DFT results

[HSE06] Cu2InAlSe4 (I-4): lattice parameter a = 5.733 Å, lattice parameter c = 11.38 Å, crystallographic density D_x = 5.193 g/cc, average nearest-neighbor distance = 2.444 Å, distance from indium to the closest atom in its first coordination shell = 2.598 Å, maximum first-shell In–neighbour separation r_max = 2.598 Å
[r2SCAN+rVV10] tellurium disulfide (C2), pressure: 2 GPa: lattice parameter a = 7.406 Å, b = 3.995 Å, lattice parameter c = 4.948 Å, crystallographic density D_x = 4.349 g/cc, average nearest-neighbor distance = 2.214 Å, distance from sulfur to the closest atom in its first coordination shell = 2.075 Å
[HSE06] GaPO4 (I-4): lattice parameter a = 4.988 Å, lattice parameter c = 7.450 Å, crystallographic density D_x = 2.951 g/cc, average nearest-neighbor distance = 1.575 Å, distance from gallium to the closest atom in its first coordination shell = 1.819 Å, maximum first-shell Ga–neighbour separation r_max = 1.819 Å; vs experiment: GaPO4 (P3121): density 3570 kg/m³
[r2SCAN] NbMoSi4 (C2/m), pressure: 3 GPa: lattice parameter a = 8.593 Å, b = 3.211 Å, lattice parameter c = 6.463 Å, crystallographic density D_x = 6.048 g/cc, average nearest-neighbor distance = 2.618 Å, distance from niobium to the closest atom in its first coordination shell = 2.656 Å
[r2SCAN] SrZrO3 (Pnma): lattice parameter a = 5.839 Å, b = 8.209 Å, lattice parameter c = 5.794 Å, crystallographic density D_x = 5.425 g/cc, average nearest-neighbor distance = 2.184 Å, distance from oxygen to the closest atom in its first coordination shell = 2.100 Å; vs experiment: a = 5.811, b = 8.196, c = 5.791 Å (diffraction, on the paper's own axes), density 5.48 g/cm³
[r2SCAN] cubic perovskite BaNbO3 (Pm-3m): lattice parameter a = 4.100 Å, crystallographic density D_x = 6.706 g/cc, average nearest-neighbor distance = 2.220 Å, mean Ba–neighbor distance (12 nearest neighbors) = 2.899 Å; vs experiment: a = 4.085 Å (perovskite, first of two samples, powder diffraction)
[r2SCAN] ordered Sn0.2Ge0.8 (R3m), +1.6% [0001] uniaxial strain: lattice parameter a = 4.137 Å, lattice parameter c = 51.64 Å, crystallographic density D_x = 5.327 g/cc, average nearest-neighbor distance = 2.521 Å, distance from tin to the closest atom in its first coordination shell = 2.592 Å, maximum first-shell Sn–neighbour separation r_max = 2.682 Å
[r2SCAN] Ca4N2HCl (R-3m): lattice parameter a = 3.605 Å, lattice parameter c = 37.19 Å, crystallographic density D_x = 2.675 g/cc, average nearest-neighbor distance = 2.514 Å
[r2SCAN] InAl2N3 (P-3m1), pressure: 9 GPa: lattice parameter a = 2.966 Å, lattice parameter c = 7.372 Å, crystallographic density D_x = 6.234 g/cc, average nearest-neighbor distance = 2.071 Å, distance from nitrogen to the closest atom in its first coordination shell = 2.031 Å, maximum first-shell N–neighbour separation r_max = 2.244 Å
[r2SCAN] TiIrRhGa (I-4m2): lattice parameter a = 4.090 Å, lattice parameter c = 6.777 Å, crystallographic density D_x = 12.09 g/cc, average nearest-neighbor distance = 2.656 Å
[r2SCAN] Co2NbSi2 (I4/mmm): lattice parameter a = 3.599 Å, lattice parameter c = 9.703 Å, crystallographic density D_x = 7.053 g/cc, average nearest-neighbor distance = 2.320 Å, distance from silicon to the closest atom in its first coordination shell = 2.201 Å, maximum first-shell Si–neighbour separation r_max = 2.316 Å
[r2SCAN] W5MoAl2 (P-4m2): lattice parameter a = 4.978 Å, lattice parameter c = 4.946 Å, crystallographic density D_x = 14.49 g/cc, average nearest-neighbor distance = 2.554 Å
[r2SCAN] Ba2HfS4 (I4/mmm), (001) biaxial strain, ε = -2.25%: lattice parameter a = 4.835 Å, lattice parameter c = 16.00 Å, crystallographic density D_x = 5.162 g/cc, average nearest-neighbor distance = 2.665 Å, distance from barium to the closest atom in its first coordination shell = 3.111 Å, maximum first-shell Ba–neighbour separation r_max = 3.432 Å; vs experiment: unstrained Ba2HfS4 (I4/mmm): a = 4.834, c = 15.842 Å (powder X-ray diffraction)
[HSE06+D3] elemental sulfur (C222_1), (001) biaxial strain, ε = -1.5%: lattice parameter a = 5.341 Å, b = 8.382 Å, lattice parameter c = 4.877 Å, crystallographic density D_x = 1.950 g/cc, average nearest-neighbor distance = 2.003 Å, distance from sulfur to the closest atom in its first coordination shell = 2.003 Å; vs experiment: unstrained S (S8 molecular solid, Fddd): density 2.07 g/cm³ (298 K)
[r2SCAN] FeNi2CuN (P4/mmm): lattice parameter a = 3.735 Å, lattice parameter c = 3.747 Å, crystallographic density D_x = 7.967 g/cc, average nearest-neighbor distance = 2.023 Å, mean Fe–neighbor distance (2 nearest neighbors) = 1.873 Å
[r2SCAN+rVV10] GeSb2Se4 (R-3m), at 1.5 GPa: lattice parameter a = 3.979 Å, lattice parameter c = 37.99 Å, crystallographic density D_x = 6.043 g/cc, average nearest-neighbor distance = 2.778 Å, distance from selenium to the closest atom in its first coordination shell = 2.772 Å, maximum first-shell Se–neighbour separation r_max = 2.975 Å